When monoclinic PbGeSi$_{4}$N$_{8}$ [Pm] is calculated with DFT (r2SCAN), the ΔH$_{f}$ is -0.59 eV/atom. We ran hybrid DFT (HSE06) on TiSnS4 [P3m1] (at 1.5 GPa) and found that its theoretical electronic band gap is 0.98 eV. We ran DFT (LDA) on hexagonal InVO$_{2}$Se$_{2}$ [P-6m2] and found that its total magnetic moment per atom is 0.07 μB per atom. We ran DFT (PBEsol) on an atomically thin sheet of silicon disulfide (in the GeS$_{2}$ lattice) and found that its valence band maximum below the vacuum level is 5.83 eV. We ran DFT (PBEsol) on LaInO3 [Pm-3m] and found that its ΔH$_{f}$ is -2.30 eV/atom. We ran B3LYP on Sn4S5Se3 [P3m1] (-4.5% biaxial strain in the (0001) plane) and found that its theoretical electronic band gap is 0.93 eV. Experimentally, unstrained SnS1.25Se0.75 (alloy, P-3m1) has an optical gap of 1.71 eV (300 K, piezoreflectance). We ran CHGNet 0.3.0 (machine-learned potential) on calcite-type cobalt carbonate and found that its average volume per atom is 9.7 Å3/atom. Experiment gives it a volume of 9.39 Å³/atom (diffraction). When platinum is calculated with DFT (PBEsol), the average DOS within approximately ±0.2 eV of the Fermi level is 1.787 states/eV per atom, the average v$_{F}$ is 4.305 10⁵ m/s and the temperature of fusion (T$_{fus}$) is 1816 K. In experiments on Pt (Fm-3m), the melting point is 2042 K (fcc). We ran DFT (PBEsol) on SnSi2Ge3 [P3m1] (-1% uniaxial strain along [1-100]) and found that its lattice parameter along the a axis is 4.032 angstrom, its length of lattice vector c is 9.962 angstrom, its density is 4.623 g/cc, its mean nearest-neighbour distance is 2.431 angstrom, its d$_{min}$(Ge–first shell) is 2.399 angstrom and its longest Ge–X distance (X = first-shell neighbor) is 2.637 angstrom. We ran DFT (PBE) on rhombohedral CsLaCl$_{4}$ [R-3m] (under 1.5 GPa pressure) and found that its average volume per atom is 32.5 Å3/atom. We ran DFT (PBEsol) on ZrTiO4 [P-4m2] (remark: doubtful) and found that its direction-averaged hole mass m$_{h}$ (harmonic mean) is 1.522 mₑ. We ran BLYP on an atomically thin sheet of vanadium disulfide and found that its maximum local spin moment is 0.790 μB. When cubic tin disulfide [Fd-3m] is calculated with PBE+D3(BJ), the VRH Poisson's ratio is 0.228, the polycrystalline longitudinal elastic wave velocity v$_{l}$ is 4.264 km/s, the transverse sound velocity v$_{t}$ of the polycrystalline aggregate is 2.532 km/s and the Θ$_{D}$ (elastic) is 293.1 K. When orthorhombic Zn$_{4}$Se$_{3}$Te [Pmm2] is calculated with Stillinger-Weber (force field), the bulk modulus K is 73 GPa. We ran PBEsol+D3 on cubic CdZnGa$_{4}$O$_{8}$ [F-43m] (under 5 GPa pressure) and found that its theoretical minimum direct band gap is 2.096 eV. We ran SevenNet-0 (machine-learned potential) on antiperovskite Ca$_{3}$PbO and found that its ΔH$_{f}$ is -1.57 eV/atom.